According to GGA-PBE, SrSiF6 [No. 166] has a magnetization M of 0.0 μ_B/atom.

At the r²SCANh level, CaCdB2O5 [No. 14] shows a magnetization M of 0.0 μ_B/atom.

At the r2SCAN meta-GGA level, Mn2RhIn [I4/mmm] shows an E_form of -0.3 eV atom⁻¹.

At the HSE06 hybrid DFT level, LiMgAs [No. 216] shows a calculated min. direct gap of 2.26 eV.

At the r²SCAN+rVV10 level, Se6Br2 [No. 5] shows a calculated band gap of 1.2 eV.

Experiment gives TiC (Fm-3m) a formation enthalpy of -184.5 kJ/mol (298 K). According to GGA-PBE, B2 TiC has an E_form of 0.3 eV atom⁻¹.

At the r²SCANh level, wurtzite-stannite Cu2MgSiS4 shows a magnetization M of 0.0 μ_B/atom.

Experimentally, La2NiMnO6 (monoclinic B-site ordered double perovskite, P21/c) has a band gap of 1.42 eV (ceramic, UV-visible absorption). According to PBEsol+DMFT at 600 K, paramagnetic, double perovskite La2NiMnO6 [No. 14] (double counting: following, kelvin: 600) has a DMFT band gap in the paramagnetic phase of 2.7 eV, a largest persistent on-site moment along one axis in the paramagnetic DMFT solution of 3.0 μB and a largest DMFT instantaneous local moment m_inst along the spin quantisation axis of 3.16 μB.